Benchmark for CsHoZnSe3 (Cmcm)

### Density
| source | value | notes |
|---|---|---|
| HSE06 | 5.43 g/cm³ | calculated |
| r2SCAN+rVV10 | 5.67 g/cm³ | calculated |
| lab | 5.604 g/cm³ | orthorhombic, 153 K, calculated from lattice parameters |

### Volume
| source | value | notes |
|---|---|---|
| r2SCAN+rVV10 | 29.27 Å³/atom | calculated |
| HSE06 | 30.6 Å³/atom | calculated |
| lab | 29.64 Å³/atom | 153 K, diffraction |